DFT results

low quartz (silicon(IV) oxide); PBE; cell volume per atom 12.8 Å³/atom; vs measured: volume = 12.57 Å³/atom (diffraction)
MgCd<sub>2</sub>ZnSe<sub>4</sub> (space group I-4), +2.4% biaxial strain in the (001) plane; PET-OMat-S (machine-learned potential); energy difference ΔE with respect to the unstrained lattice 4.901 meV atom⁻¹; average of the two in-plane principal stresses (tension taken as positive) 1.170 GPa